DFT-PBEsol gives monoclinic Na2ZnSnSeS3 (space group Cm, No. 8) a mean atomic volume of 25.3 Å^3/atom.
CHGNet 0.3.0 (machine-learned potential) gives tetragonal CoP (space group I41md, No. 109) (remark: doubtful: it relaxed to a cell whose proportions differ from the given one's by over 8%) a mean atomic volume of 11.6 Å^3/atom. Experimentally, CoP (Pnma) has a volume of 11.66 Å³/atom (diffraction).
DFT-PBEsol predicts that CdCN2 (space group R-3m) (-1.5% uniaxial strain along [11-20]) has a mean atomic volume of 12.9 Å^3/atom. When unstrained CdCN2 (R-3m) is measured, the volume is 13.10 Å³/atom (diffraction).
DFT-PBEsol gives cubic Hf2RuCu (space group Fm-3m, No. 225) a mean atomic volume of 16.5 Å^3/atom.
DFT-PBEsol predicts that LaAg4In (space group Cmmm) has a mean atomic volume of 21.2 Å^3/atom.
DFT-r2SCAN gives orthorhombic Ta3CN2 (space group Ima2, No. 46) a mean atomic volume of 11.6 Å^3/atom.
DFT-PBEsol gives Al5P2AsN2 (space group I-4m2) a mean atomic volume of 16.0 Å^3/atom.
r2SCAN+rVV10+SOC gives tetragonal TaRh2Al (space group P4/mmm, No. 123) a mean atomic volume of 14.3 Å^3/atom.
TM gives FeAu2Cu (space group P4/mmm) a mean atomic volume of 14.4 Å^3/atom.
vdW-DF-cx gives rhombohedral NaMgZnBO3Br2 (space group R3, No. 146) a mean atomic volume of 21.5 Å^3/atom.
rVV10 predicts that Pt2S3Te (space group P3m1) has a mean atomic volume of 20.7 Å^3/atom.
r2SCAN+D3(BJ) gives Rb2SeO2F4 (space group I4/mmm) a mean atomic volume of 17.0 Å^3/atom.
DFT-PBEsol predicts that tetragonal ordered Ba0.25Sr0.75NiSi (space group I4mm, No. 107) (at 2 GPa) has a mean atomic volume of 21.6 Å^3/atom.
DFT-PBEsol predicts that Mg2PbGeAs4 (space group I-4) has a mean atomic volume of 26.8 Å^3/atom.
DFT (LDA) predicts that HgCdC4N4S4 (space group I-4) (+3% uniaxial strain along [100]) has a mean atomic volume of 18.0 Å^3/atom.
PET-MAD-S 1.6 (machine-learned potential) predicts that trigonal ordered CdBeS0.5Te1.5 (space group P3m1, No. 156) has a mean atomic volume of 26.5 Å^3/atom.
DFT-r2SCAN gives hexagonal CaNiSi2 (space group P63/mmc, No. 194) a mean atomic volume of 17.2 Å^3/atom.
PET-OMat-S (machine-learned potential) gives trigonal Rh3Zn2Sb (space group P-3m1, No. 164) (+2% uniaxial strain along [11-20]) a mean atomic volume of 15.1 Å^3/atom.
DFT-r2SCAN gives monoclinic BaSrTiSeS3 (space group P21, No. 4) (remark: doubtful: two programs disagree under PBEsol) a mean atomic volume of 28.4 Å^3/atom.
DFT-HSE06 gives tetragonal SrNi2Si2N (space group I4/mmm, No. 139) (+2% uniaxial strain along [100]) a mean atomic volume of 14.4 Å^3/atom.
PET-OMat-S (machine-learned potential) predicts that cubic Mg6Al2N (space group Fm-3m, No. 225) has a mean atomic volume of 18.3 Å^3/atom.
BEEF-vdW predicts that cubic Ta6AlGe (space group Pm-3, No. 200) has a mean atomic volume of 17.5 Å^3/atom.
DFT-PBEsol gives monoclinic Cs2BaCd2O4 (space group C2/m, No. 12) a mean atomic volume of 22.0 Å^3/atom.
LAK predicts that tetragonal MgNbPd6 (space group P4/mmm, No. 123) has a mean atomic volume of 16.3 Å^3/atom.
WC gives tetragonal BaPdGeSi2 (space group I4mm, No. 107) a mean atomic volume of 20.2 Å^3/atom.
SevenNet-0 (machine-learned potential) predicts that tetragonal Ag4H3F (space group I4/mmm, No. 139) (remark: doubtful: it relaxed to a cell whose proportions differ from the given one's by over 8%) has a mean atomic volume of 12.0 Å^3/atom.
MACE-MPA-0 (machine-learned potential) predicts that Sr2CaAl (space group P4mm) has a mean atomic volume of 38.8 Å^3/atom.
DFT-PBEsol predicts that trigonal Sn3Sb2 (space group P-3m1, No. 164) has a mean atomic volume of 29.8 Å^3/atom.
DFT-PBEsol gives cubic Mn3CdN (space group Pm-3m, No. 221) (remark: not the ground state) a mean atomic volume of 11.2 Å^3/atom.
BEEF-vdW predicts that wurtzite BAs has a mean atomic volume of 14.0 Å^3/atom. Experimentally, BAs (F-43m) has a volume of 13.63 Å³/atom (diffraction).
HSE06+D3(BJ) predicts that trigonal VZrS3Te (space group P3m1, No. 156) has a mean atomic volume of 21.3 Å^3/atom.
TPSS gives orthorhombic ordered AlAs0.25Sb0.75 (space group Pmm2, No. 25) a mean atomic volume of 28.1 Å^3/atom.